Calculated properties

1. NaAgBaCrV2O8 (P3m1): DFT-HSE06 maximum atom-resolved spin moment 3.113 μ_B
2. rosiaite-type MnSb2O6: N12 maximum atom-resolved spin moment 4.474 μ_B [observed: MnSb2O6 (P321): ordered moment = 4.6 μB (for Mn, at 2.6 K, by neutron diffraction, on a powder)]
3. Cr2S2ClI (Pmm2): rev-vdW-DF2 maximum atom-resolved spin moment 2.922 μ_B
4. C4H10Br2CuN10 (P-1), 2 GPa: HSEsol maximum atom-resolved spin moment 0.650 μ_B
5. beta-O (R-3m), 1.5 GPa: TPSSh maximum atom-resolved spin moment 0.812 μ_B
6. Na2HgMnCl6 (R3): DFT (LDA) maximum atom-resolved spin moment 4.183 μ_B, MCA energy (positive for easy-axis anisotropy) -0.006 meV per atom, magnetocrystalline anisotropy constant K (K > 0 for an easy axis) -0.046 MJ/m³, m_L (most magnetic element) 0.005 μ_B
7. V2Sn2S7Se (P3m1), with the lattice vectors of Nb2Sn2S7Se: TM maximum atom-resolved spin moment 1.205 μ_B
8. MnO (Cm): DFT-r2SCAN maximum atom-resolved spin moment 4.337 μ_B [observed: MnO (rock-salt, Fm-3m): ordered moment = 4.7 μB (for Mn)]
9. FeIr2Zn (R-3m), ↑↑↓↓: DFT-PBEsol maximum atom-resolved spin moment 2.415 μ_B
10. ScTi2AsO6 (R3): DFT-HSE06 maximum atom-resolved spin moment 1.167 μ_B
11. Mg4Mn3S6Se (R3m), with the lattice vectors of Mg4Hg3S6Se: DFT-PBEsol maximum atom-resolved spin moment 4.366 μ_B
12. Ba2UCuO6 (I4/mmm): r2SCAN+SOC maximum atom-resolved spin moment 0.617 μ_B, largest magnitude of the atomic orbital moment μ_L 0.111 μ_B
13. SnReS4 (C2/m), at 2 GPa: HISS maximum atom-resolved spin moment 1.978 μ_B
14. MoMnBr5 (C2/c): DFT-PBEsol maximum atom-resolved spin moment 4.092 μ_B
15. Sr2UNiO6 (Fm-3m): DFT-HSE06 maximum atom-resolved spin moment 1.667 μ_B
16. CsTlMnCl4Br2 (I-4m2): TASK maximum atom-resolved spin moment 3.398 μ_B